Simulation summary

compound & space group & case & functional & remark & result & lab value \\
\hline
ZnBe2Se3 & Cc & - & r2SCAN & - & enthalpy of formation -0.90 eV atom⁻¹ & - \\
cubic Sc$_4$Rh$_7$Ge$_6$ (211) surface & Im$\bar{3}$m, no. 229 & - & r2SCAN & - & surface energy per unit area 1.78 J/m^2 & - \\
tetragonal ThNiSi (110) surface & I4$_1$md, no. 109 & treated as non-magnetic & r2SCAN & - & E$_{vac}$ − E$_F$ 3.52 eV & - \\
tetragonal MnNi$_{12}$Sb$_3$ & P4/mmm, no. 123 & - & r2SCAN & - & ρ$_{calc}$ 9.53 g/cm³; formation energy with respect to competing phases 28 meV per atom; cohesive energy (E$_{coh}$) 4.29 eV atom⁻¹; Fermi-level density of states 0.60 per eV per atom & - \\
triclinic Bi$_7$OsSb$_{24}$S$_{48}$ & P1, no. 1 & - & r2SCAN+rVV10 & the magnetic order is undecided & maximum local moment m$_{max}$ 0.50 Bohr magnetons; magnetisation μ$_{0M}$ 0.01 T; min(E$_{non}$-FM) − E$_{FM}$ 0.0 meV per magnetic atom & - \\
Eu2CuH6 & I4/mmm & - & r2SCAN & - & maximum local moment m$_{max}$ 6.50 Bohr magnetons; magnetisation μ$_{0M}$ 0.00 T; abs(P(E$_F$)) 0.00 %; min(E$_{non}$-FM) − E$_{FM}$ -9 meV per magnetic atom & - \\
ScZr2Sb & P42/mmc & (111) surface & r2SCAN+rVV10 & - & surface energy per unit area 1.50 J/m^2 & - \\
tetragonal Mo$_2$NiP & I$\bar{4}$2m, no. 121 & - & r2SCAN & - & shear modulus μ 50 GPa; E-modulus 141 GPa & - \\
monoclinic Hf$_3$ZrO (110) surface & Cm, no. 8 & - & r2SCAN+rVV10 & - & surface energy per unit area 2.36 J/m^2 & - \\
orthorhombic NbMo$_3$B$_4$ & Amm2, no. 38 & - & r2SCAN & - & shear modulus μ 204 GPa; E-modulus 501 GPa & - \\
monoclinic Zn$_3$Se$_2$S (010) surface & Cc, no. 9 & - & r2SCAN & - & surface energy per unit area 0.45 J/m^2 & - \\
Se4N4 & C2/c & - & HSE06 & - & theoretical direct band gap 2.74 eV; theoretical band gap in the presence of spin-orbit coupling 2.73 eV & - \\
InCrO3 & R-3 & - & r2SCAN & - & shear modulus μ 85 GPa; E-modulus 224 GPa & - \\
Hf2Ni7 & C2/m & (011) surface, no spin & r2SCAN & - & surface energy per unit area 2.59 J/m^2 & - \\
monoclinic ScV$_3$O$_9$ & P2$_1$, no. 4 & - & r2SCAN+rVV10 & - & ρ$_{calc}$ 4.28 g/cm³; formation energy with respect to competing phases 43 meV per atom; cohesive energy (E$_{coh}$) 6.21 eV atom⁻¹ & - \\
triclinic Cs$_3$Cu$_4$Hg(SO$_4$)$_8$ & P1, no. 1 & - & r2SCAN+U & the magnetic order is undecided & maximum local moment m$_{max}$ 0.99 Bohr magnetons; min(E$_{non}$-FM) − E$_{FM}$ 0.0 meV per magnetic atom & - \\
trigonal Hf$_{36}$Sn$_{18}$GeP$_{17}$ & P$\bar{3}$m1, no. 164 & - & r2SCAN & - & ρ$_{calc}$ 10.28 g/cm³; formation energy with respect to competing phases 59 meV per atom; cohesive energy (E$_{coh}$) 5.72 eV atom⁻¹; Fermi-level density of states 0.68 per eV per atom & - \\
cubic Hf$_2$TcOs & Fm$\bar{3}$m, no. 225 & - & r2SCAN & - & enthalpy of formation -0.67 eV atom⁻¹ & - \\
tetragonal Mg$_5$AgGa$_2$ & I4/mcm, no. 140 & - & r2SCAN & - & ρ$_{calc}$ 3.87 g/cm³; formation energy with respect to competing phases 43 meV per atom; cohesive energy (E$_{coh}$) 2.26 eV atom⁻¹; Fermi-level density of states 0.37 per eV per atom & - \\
orthorhombic calcium monoaluminate (CaAl$_2$O$_4$) & Pna2$_1$, no. 33 & - & HSE06 & - & theoretical energy band gap 6.18 eV & - \\
BaSm2Te4 & Pnma & - & r2SCAN+rVV10 & 4f moments left out & net spin moment 0.00 μB per atom & - \\
monoclinic strontium metaphosphate (SrP$_2$O$_6$) & P2$_1$/c, no. 14 & - & HSE06 & - & theoretical energy band gap 7.48 eV & SrP2O6 (amorphous): optical gap 6.8 eV (metaphosphate glass, thin sample, edge at 180 nm, VUV transmission edge) \\
La2Pt3ZnSi4 & P-4m2 & - & r2SCAN & - & enthalpy of formation -1.07 eV atom⁻¹ & - \\
tetragonal Zr$_4$ZnGa & I422, no. 97 & - & r2SCAN & - & net spin moment 0.00 μB per atom & - \\
orthorhombic Tb$_4$GeSi$_3$ & Pmm2, no. 25 & - & r2SCAN & - & enthalpy of formation -0.92 eV atom⁻¹ & - \\
orthorhombic NbVCo & Amm2, no. 38 & - & r2SCAN & - & ρ$_{calc}$ 8.06 g/cm³; formation energy with respect to competing phases 21 meV per atom; cohesive energy (E$_{coh}$) 5.39 eV atom⁻¹; Fermi-level density of states 0.86 per eV per atom & - \\
InSn4Te5 & R-3m & - & r2SCAN+rVV10 & - & net spin moment 0.00 μB per atom & - \\
Ag8Zn16GaAl7O32 & I-42m & - & r2SCANh & - & theoretical energy band gap 1.59 eV & - \\
tetragonal Zr$_2$NbSi$_2$ (110) surface & P4/mbm, no. 127 & slab: large & BEEF-vdW, on RPBE's structures & - & BEEF-vdW hydrogen adsorption energy E$_{ads}$ -1.04 eV & - \\
triclinic Y$_8$Ir$_8$Si$_4$B & P$\bar{1}$, no. 2 & treated as non-magnetic & r2SCAN & - & volume 19.8 Å3/atom & - \\
Ca2Ti3O8 & C2/m & - & a hybrid's calculation of manganese's light (HSE06 ΔSCF on r2SCAN+U's structure, scaled to measurement) & - & Mn²⁺ photoluminescence (PL) energy 1.789 eV & - \\
orthorhombic monocalcium ferrite (CaFe$_2$O$_4$) & Cmcm, no. 63 & (110) face & r2SCAN+U & - & surface energy per unit area 1.02 J/m^2 & - \\